Computed values

Al₂B₄N₅As (P3m1) | DFT-LDA (remark: doubtful: it includes the strain energy of another functional's geometry) | enthalpy of formation: -0.86 eV atom⁻¹
V₃RuCo₂Si₃ (Imm2), (001) biaxial strain, ε = -1.2% | DFT (PBEsol) | volume: 13.7 Å^3/atom
Ti₃NbO₈ (P2/m), +3% biaxial strain parallel to (100), zero out-of-plane strain | SevenNet-l3i5 (machine-learned potential) | E_strained − E_unstrained: 25.46 meV atom⁻¹ | ⟨σ_∥⟩ (tension positive): 11.23 GPa
KTe2O6 (Fd-3m) | DFT (PBEsol) | electronic density of states near the Fermi level (within about 0.4 eV): 0.071 states/eV per atom
TiVO4 (Pnc2), -3.6% biaxial strain in the (100) plane, other dimensions held | DFT (PBEsol) | mean nearest-neighbour distance: 1.832 Å | shortest V–X distance (X in the first shell): 1.828 Å | maximum distance from V to its first-shell neighbors: 1.925 Å
zinc-blende ZnS (F-43m), +3% biaxial strain in the (001) plane | BLYP | E_strained − E_unstrained: 9.120 meV atom⁻¹ | ⟨σ_∥⟩ (tension positive): 2.354 GPa
rutile TiO₂, (001) biaxial strain, ε = -3% | PET-MAD-S 1.6 (machine-learned potential) | volume: 10.0 Å^3/atom [experiment: unstrained TiO2 (P42/mnm): volume 10.41 Å³/atom (diffraction)]
ordered In₀.₅Sc₀.₅N (P3m1) | PET-OMat-S (machine-learned potential) (remark: without LO-TO splitting) | highest phonon wavenumber at q = 0 (without LO–TO splitting): 557 cm-1